First-principles data

Crystal; Symmetry; Case; experimental value; Functional; Remark; Result
SnSe2; P63/mmc; -; SnSe2 (P-3m1): volume 25.74 Å³/atom (diffraction); rev-vdW-DF2; -; V/N 25.0 Å^3/atom
erbium phosphide (ErP); P6₃/mmc; -; -; DFT-HSE06; -; magnetic moment 1.51 μB per atom
Ti₃InO; Cmcm; -; -; PET-MAD-S 1.6 (machine-learned potential); -; V/N 14.9 Å^3/atom
Mn₁₆PbGe; C2/m; -; -; PET-OMat-S (machine-learned potential); -; lowest Γ-point phonon frequency excluding acoustic modes (imaginary reported as negative) 68.89 cm⁻¹
Pb₂ScO₃F; P4/nmm; -; -; DFT-HSE06; -; enthalpy of formation -2.24 eV/atom
OsTlBr₆; R-3m; -; -; DFT-r2SCAN; doubtful; electron effective mass 2.07 m_0
TiTa₂NiAl₈; Pmm2; -; -; DFT-r2SCAN; -; "crystal density 6.249 g cm⁻³; mean nearest-neighbor separation 2.667 angstrom; a 3.916 angstrom; cell parameter along the b axis 3.918 angstrom; unit cell dimension c 11.85 angstrom; average distance from the Ni site to its 12 nearest neighbors 2.722 angstrom"
In2CoNiSb2; R3m; -; -; MACE-MPA-0 (machine-learned potential); -; lowest Γ-point phonon frequency excluding acoustic modes (imaginary reported as negative) 71.37 cm⁻¹
Al₇P₂N₃Sb₂; Cm; -; -; PET-MAD-S 1.6 (machine-learned potential); without LO-TO splitting; top zone-centre optical mode 674 cm⁻¹
Sn₂HfS₆; -; 2D sheet; -; HSEsol; -; E_vac − E_CBM 5.48 eV
La2FeCoO6; R-3; -; -; DFT-r2SCAN; -; enthalpy of formation -2.74 eV/atom
lanthanum gadolinium oxide (LaGdO₃); P2/c; -; -; DFT-r2SCAN; doubtful; directionally averaged hole effective mass (harmonic mean) 2.148 m_0
HfIrSi₅; P4/mmm; -; -; DFT-r2SCAN; -; computed electronic band gap 0.00 eV
CuCrTe2; R-3m; at 4 GPa; -; DFT-HSE06; -; V/N 25.7 Å^3/atom
MoFe₄Au; F-43m; (001) plane strained biaxially by +2%; -; DFT-PBEsol; doubtful; magnetic moment 1.07 μB per atom
Ti₂SiAsTe₂; P-4m2; -; -; HSE06+D3(BJ); -; "average DOS within approximately ±0.2 eV of the Fermi level 0.271 states/eV per atom; Hill-averaged shear modulus G_H 55.81 GPa; Young's modulus E in the Hill approximation 134.1 GPa; elastic stiffness coefficient c11 208.1 GPa; elastic stiffness coefficient c12 64.00 GPa; elastic stiffness coefficient c13 44.45 GPa"
Mg₅Sn₃; P4/mmm; -; -; PET-OMat-S (machine-learned potential); -; "elastic stiffness coefficient c44 10.66 GPa; Poisson's ratio (Voigt–Reuss–Hill average) 0.363; polycrystalline longitudinal sound velocity 3.777 km/s; shear sound speed (polycrystalline) 1.754 km/s; Debye temperature derived from elastic moduli 203.7 K"
C4H10N2O4; P212121; at 4 GPa; C4H10N2O4 (P212121) at ambient pressure: volume 8.11 Å³/atom (diffraction); HSE06+D3(BJ); -; V/N 7.0 Å^3/atom
Cd₄SnS₃Se₂; I4/mmm; at 1 GPa; -; DFT-PBEsol; -; average DOS within approximately ±0.2 eV of the Fermi level 0.135 states/eV per atom
Zr₂FeIr₂CoAl₂; P-4m2; -; -; MACE-MPA-0 (machine-learned potential); -; "Hill-averaged shear modulus G_H 72.41 GPa; Young's modulus E in the Hill approximation 191.0 GPa; elastic stiffness coefficient c11 289.8 GPa; elastic stiffness coefficient c12 91.46 GPa; elastic stiffness coefficient c13 146.5 GPa; elastic stiffness coefficient c33 233.3 GPa"
copper(I) dicyanamide (CuC₂N₃); Pnma; at 8 GPa; -; DFT-HSE06; -; computed smallest valence-to-conduction band gap at the same k-point 3.587 eV
MgCd2Te3; P3m1; -; -; DFT-r2SCAN; -; electron effective mass 0.12 m_0
Pb₃SnSe₂Te₂; P4/mmm; uniaxially strained by +1.5% along [110]; -; DFT-PBEsol; -; "strain energy 2.656 meV per atom; axial stress under uniaxial loading (tensile positive) 1.830 GPa"
Zn₂CrS₄; Aem2; -; -; DFT-HSE06; -; maximum site-projected spin moment 2.462 Bohr magnetons